According to HISS, rhombohedral BrF2Rb (R-3m) (remark: without LO-TO splitting) has a top zone-centre optical mode of 494 1/cm.
According to DFT-HSE06, tetragonal NiPd2 (I4/mmm) (remark: without LO-TO splitting) has a top zone-centre optical mode of 233 1/cm.
According to r2SCAN+D3(BJ), 1T-Se2V (-0.8% biaxial strain in the (0001) plane) (remark: without LO-TO splitting) has a top zone-centre optical mode of 323 1/cm.
At the PET-OMAD-S (machine-learned potential) level, B2 CoGa (Pm-3m) (+1% uniaxial strain along [001]) (remark: without LO-TO splitting) shows a top zone-centre optical mode of 239 1/cm.
According to r2SCAN+D3(BJ)-ATM, orthorhombic CsLi2O4RbZn2 (C222) (remark: without LO-TO splitting) has a top zone-centre optical mode of 568 1/cm.
At the DFT-PBEsol level, hexagonal CoSiTi (P-62m) (remark: without LO-TO splitting) shows a top zone-centre optical mode of 451 1/cm.
According to DFT-r2SCAN, Sc2GeS (I-42d) (remark: without LO-TO splitting) has a top zone-centre optical mode of 302 1/cm.
At the r2SCAN+D3(BJ) level, orthorhombic BiClSe (Pmmn) (remark: without LO-TO splitting) shows a top zone-centre optical mode of 217 1/cm.
According to DFT-HSE06, HfNiBi (F-43m) (-1.5% biaxial strain in the (110) plane) (remark: without LO-TO splitting) has a top zone-centre optical mode of 202 1/cm.
At the PET-OMat-S (machine-learned potential) level, tetragonal CrFe2Pd2 (I4/mmm) (at 4.5 GPa) (remark: without LO-TO splitting) shows a top zone-centre optical mode of 261 1/cm.
At the PET-OMat-S (machine-learned potential) level, trigonal N3TiVZr (P312) (remark: without LO-TO splitting) shows a top zone-centre optical mode of 586 1/cm.
At the DFT-PBEsol level, tetragonal CoMo2Ta3 (P4/mmm) (remark: without LO-TO splitting) shows a top zone-centre optical mode of 241 1/cm.
According to DFT-PBEsol, tetragonal Au3RhV4 (I4/mmm) (on the lattice of Ta4RhAu3) (remark: without LO-TO splitting) has a top zone-centre optical mode of 186 1/cm.
At the DFT-r2SCAN level, Ca2MgNBi (P4/mmm) (remark: without LO-TO splitting) shows a top zone-centre optical mode of 415 1/cm.
At the DFT-r2SCAN level, TiAu4 (I4/m) (remark: without LO-TO splitting) shows a top zone-centre optical mode of 202 1/cm.
According to PET-MAD-S 1.6 (machine-learned potential), Mg3Cu2In (P4/mmm) (+1.5% biaxial strain in the (001) plane) (remark: without LO-TO splitting) has a top zone-centre optical mode of 288 1/cm.
According to r2SCAN+D3(BJ), monoclinic AsBrSe (P21/m) (on the lattice of AsSeCl) (remark: without LO-TO splitting) has a top zone-centre optical mode of 269 1/cm.
At the MACE-MPA-0 (machine-learned potential) level, rhombohedral CGaTi2 (R3m) (remark: without LO-TO splitting) shows a top zone-centre optical mode of 538 1/cm.
At the HISS level, monoclinic BaCoO8S2 (C2/m) (remark: without LO-TO splitting) shows a top zone-centre optical mode of 1299 1/cm.
At the DFT-PBEsol level, Cu2STe (P-4m2) (remark: without LO-TO splitting) shows a top zone-centre optical mode of 343 1/cm.
At the DFT-r2SCAN level, orthorhombic CuO2Sr (Cmcm) (at 5 GPa) (remark: without LO-TO splitting) shows a top zone-centre optical mode of 594 1/cm. In the lab, CuO2Sr (Cmcm) at ambient pressure shows a highest zone-centre phonon of 580 cm⁻¹ (single crystal, polarized far-infrared reflectivity fit).
At the DFT-r2SCAN level, tetragonal CHgN2 (I-42d) (remark: without LO-TO splitting) shows a top zone-centre optical mode of 2040 1/cm.
At the DFT-r2SCAN level, MgZn3O4 (P-4m2) (on the lattice of CdZn3O4) (remark: without LO-TO splitting) shows a top zone-centre optical mode of 565 1/cm.
At the DFT-r2SCAN level, tetragonal GeSi2 (I41/amd) (remark: without LO-TO splitting) shows a top zone-centre optical mode of 489 1/cm.